ordered PtS0.8Se1.2 in P-3m1, neutral vacancy on the Se sublattice (VSe) (site 3 of 3), 60-atom supercell, elemental reference states by rVV10 => defect formation enthalpy ΔHf 1.62 eV
Na2ZrTeO6 in R-3 by SevenNet-l3i5+D3(BJ) (machine-learned potential) => bulk modulus K 133 GPa
CaZrV2O8 in I-4m2, (100) surface, 7.0 Å film by HSE => surface energy σ 0.40 J m⁻²
AuSn2Sb in R3m by MACE-MPA-0 (machine-learned potential) => C44 14.76 GPa, Poisson's ratio (Hill) 0.393, longitudinal sound velocity vl (polycrystalline) 2.766 km/s, vt (polycrystal) 1.163 km/s, ΘD (elastic) 130.1 K
WSTe, neutral S on the W site (SW) (6-fold site) in a sheet, 36-atom supercell, elemental reference states by r2SCAN-L (remark: doubtful: it includes the strain energy of another functional's geometry) => defect formation enthalpy ΔHf 4.75 eV
Zr3Co2PtAl3 in P-62m by r2SCAN-L => DOS within ~0.2 eV of EF 0.575 states/eV per atom
LiCrBr4 in P2/m, 2D form, 2 layers thick by vdW-DF-C09 => electron affinity 5.23 eV
LaBS3(100) surface in P2_1/m, thickness t = 5.0 Å by GGA-PBEsol => theoretical smallest direct gap 1.771 eV [experiment: bulk LaBS3 (Pna21): band gap = 3.18 eV]
NiHg4 in Im-3m by r2SCAN+SOC => DOS within ~0.4 eV of EF 0.270 states/eV per atom
MoP2 in Cmc21, Pt substituting for Mo, 1 in 12 by r²SCAN => substitution energy 2.19 eV
AlGa3S3Se in Cm by rev-vdW-DF2 => atomic volume 22.6 Å3/atom
Ba3WO6 (tribarium tungstate) in R-3 by r2SCAN+rVV10 (remark: doubtful) => orientationally averaged effective hole mass (harmonic average) 3.975 m_0